Computed values

Calculations on cubic perovskite CdCsCl₃ with PET-OMat-S (machine-learned potential) yield a longitudinal wave velocity of the polycrystalline aggregate of 3.527 km s⁻¹, an isotropic aggregate VS of 1.923 km s⁻¹ and a Debye temperature ΘD from the average sound velocity of 204.8 K.

Calculations on ZnO (zinc oxide) in R-3m (on the lattice of NiO) with SevenNet-l3i5 (machine-learned potential) yield a longitudinal wave velocity of the polycrystalline aggregate of 6.965 km s⁻¹, an isotropic aggregate VS of 3.323 km s⁻¹ and a Debye temperature ΘD from the average sound velocity of 526.9 K. As measured, unstrained ZnO (P63mc) has a transverse speed of sound of 2.86 km/s (298 K) and a Debye temperature of 414 K (calorimetric, T→0 limit from published cryogenic heat capacities). As measured, unstrained ZnO (zincite, P63mc) has a longitudinal speed of sound of 6.4 km/s.

Calculations on LT-PtTiGe with PET-OMat-S+D3(BJ) (machine-learned potential) yield a longitudinal wave velocity of the polycrystalline aggregate of 4.733 km s⁻¹, an isotropic aggregate VS of 2.211 km s⁻¹ and a Debye temperature ΘD from the average sound velocity of 286.3 K.

Calculations on TiMg₄SiO₈ in F-43m with MACE-MPA-0+D3(BJ) (machine-learned potential) yield a longitudinal wave velocity of the polycrystalline aggregate of 9.111 km s⁻¹, an isotropic aggregate VS of 5.162 km s⁻¹ and a Debye temperature ΘD from the average sound velocity of 791.1 K.

With PET-OMAD-S (machine-learned potential), we obtain for Au3Mg in Pm-3m a longitudinal wave velocity of the polycrystalline aggregate of 3.333 km s⁻¹, an isotropic aggregate VS of 1.401 km s⁻¹ and a Debye temperature ΘD from the average sound velocity of 184.2 K.

Calculations on L10 FeNi in P4/mmm with GGA-PBEsol yield a longitudinal wave velocity of the polycrystalline aggregate of 6.258 km s⁻¹, an isotropic aggregate VS of 3.446 km s⁻¹ and a Debye temperature ΘD from the average sound velocity of 517.5 K. Experiment gives FeNi (alloy, Fm-3m) a Debye temperature of 419 K (from elastic constants, from low-temperature single-crystal elastic constants).

Calculations on Ga5P3As2 in Imm2 with GGA-PBEsol yield a longitudinal wave velocity of the polycrystalline aggregate of 5.552 km s⁻¹, an isotropic aggregate VS of 3.243 km s⁻¹ and a Debye temperature ΘD from the average sound velocity of 387.6 K.

Calculations on Au with CHGNet 0.3.0 (machine-learned potential) yield a longitudinal wave velocity of the polycrystalline aggregate of 2.555 km s⁻¹, an isotropic aggregate VS of 0.655 km s⁻¹ and a Debye temperature ΘD from the average sound velocity of 84.65 K. As measured, Au (Fm-3m) has a longitudinal speed of sound of 3240 m/s, or 3.24 km/s (293 K, hard-drawn), a transverse speed of sound of 1200 m/s (293 K, hard-drawn) and a Debye temperature of 162 K (calorimetric, limit T to 0 K).

With PET-OMat-S+D3(BJ) (machine-learned potential), we obtain for antifluorite Li₂S in Fm-3m a longitudinal wave velocity of the polycrystalline aggregate of 7.328 km s⁻¹, an isotropic aggregate VS of 4.529 km s⁻¹ and a Debye temperature ΘD from the average sound velocity of 612.4 K.

Calculations on intermetallic Pt₇Cu in Fm-3m with EAM (force field) yield a longitudinal wave velocity of the polycrystalline aggregate of 4.298 km s⁻¹, an isotropic aggregate VS of 1.898 km s⁻¹ and a Debye temperature ΘD from the average sound velocity of 261.6 K.

With PET-OMAD-S (machine-learned potential), we obtain for PbGe (lead germanide) in F-43m a longitudinal wave velocity of the polycrystalline aggregate of 2.665 km s⁻¹, an isotropic aggregate VS of 1.165 km s⁻¹ and a Debye temperature ΘD from the average sound velocity of 123.8 K.

Calculations on In2PAs in P-4m2 with LDA (remark: doubtful: the k-mesh, or the interpolation on it, may be too coarse) yield a longitudinal wave velocity of the polycrystalline aggregate of 4.227 km s⁻¹, an isotropic aggregate VS of 2.233 km s⁻¹ and a Debye temperature ΘD from the average sound velocity of 250.1 K.

With r²SCAN, we obtain for wurtzite AlP in P6₃mc a longitudinal wave velocity of the polycrystalline aggregate of 8.210 km s⁻¹, an isotropic aggregate VS of 4.643 km s⁻¹ and a Debye temperature ΘD from the average sound velocity of 561.8 K. Measurements on AlP (F-43m) find a Debye temperature of 687 K (300 K).

With r²SCAN, we obtain for Co3PbC in Pm-3m (remark: doubtful) a longitudinal wave velocity of the polycrystalline aggregate of 5.007 km s⁻¹, an isotropic aggregate VS of 2.670 km s⁻¹ and a Debye temperature ΘD from the average sound velocity of 390.2 K.

Calculations on Ru₂GeSi in Fm-3m with SevenNet-l3i5 (machine-learned potential) yield a longitudinal wave velocity of the polycrystalline aggregate of 5.536 km s⁻¹, an isotropic aggregate VS of 1.812 km s⁻¹ and a Debye temperature ΘD from the average sound velocity of 259.0 K.

Calculations on rock-salt HfC in Fm-3m with PET-MAD-S 1.6 (machine-learned potential) yield a longitudinal wave velocity of the polycrystalline aggregate of 5.998 km s⁻¹, an isotropic aggregate VS of 3.735 km s⁻¹ and a Debye temperature ΘD from the average sound velocity of 528.0 K. When it is measured, the Debye temperature is 461 K (NaCl type, 298 K, diffraction, X-ray Debye-Waller factors).

Calculations on NbTiSrBaO₆ in F-43m with SevenNet-0 (machine-learned potential) yield a longitudinal wave velocity of the polycrystalline aggregate of 6.791 km s⁻¹, an isotropic aggregate VS of 3.737 km s⁻¹ and a Debye temperature ΘD from the average sound velocity of 522.5 K.

Calculations on TiAs in Fm-3m with PET-OMAD-S (machine-learned potential) yield a longitudinal wave velocity of the polycrystalline aggregate of 5.846 km s⁻¹, an isotropic aggregate VS of 3.268 km s⁻¹ and a Debye temperature ΘD from the average sound velocity of 422.9 K.

Calculations on Fe in Fm-3m with PET-OMat-S (machine-learned potential) yield a longitudinal wave velocity of the polycrystalline aggregate of 5.184 km s⁻¹, an isotropic aggregate VS of 3.334 km s⁻¹ and a Debye temperature ΘD from the average sound velocity of 500.5 K. Experimentally, Fe (Im-3m) has a longitudinal speed of sound of 5.85 km/s (polycrystal, 293 K), a transverse speed of sound of 3.22 km/s (soft iron) and a Debye temperature of 453 K (calorimetric, fitted to heat capacity curve).

With GGA-PBEsol, we obtain for ZrAs in Fm-3m a longitudinal wave velocity of the polycrystalline aggregate of 5.601 km s⁻¹, an isotropic aggregate VS of 3.102 km s⁻¹ and a Debye temperature ΘD from the average sound velocity of 380.4 K.

Calculations on rock-salt NaCl in Fm-3m with PET-OMAD-S (machine-learned potential) yield a longitudinal wave velocity of the polycrystalline aggregate of 4.558 km s⁻¹, an isotropic aggregate VS of 2.641 km s⁻¹ and a Debye temperature ΘD from the average sound velocity of 311.1 K. In the lab, it shows a longitudinal speed of sound of 4.549 km/s (halite), a transverse speed of sound of 2.62 km/s (isotropic average) and a Debye temperature of 297 K.

With r2SCAN+rVV10, we obtain for lonsdaleite Si a longitudinal wave velocity of the polycrystalline aggregate of 9.021 km s⁻¹, an isotropic aggregate VS of 5.401 km s⁻¹ and a Debye temperature ΘD from the average sound velocity of 655.2 K. In the lab, Si (Fd-3m) shows a longitudinal speed of sound of 8.95 km/s (298 K, isotropic average from elastic moduli) and a transverse speed of sound of 5.84 km/s. In the lab, Si (diamond, Fd-3m) shows a Debye temperature of 640 K (300 K).

Calculations on half-Heusler RuNbSb with r2SCAN+SOC yield a longitudinal wave velocity of the polycrystalline aggregate of 5.575 km s⁻¹, an isotropic aggregate VS of 2.854 km s⁻¹ and a Debye temperature ΘD from the average sound velocity of 353.6 K.

With PET-MAD-S 1.6 (machine-learned potential), we obtain for InGaSb₂ (indium gallium antimonide) in Ima2 a longitudinal wave velocity of the polycrystalline aggregate of 3.690 km s⁻¹, an isotropic aggregate VS of 2.064 km s⁻¹ and a Debye temperature ΘD from the average sound velocity of 215.6 K.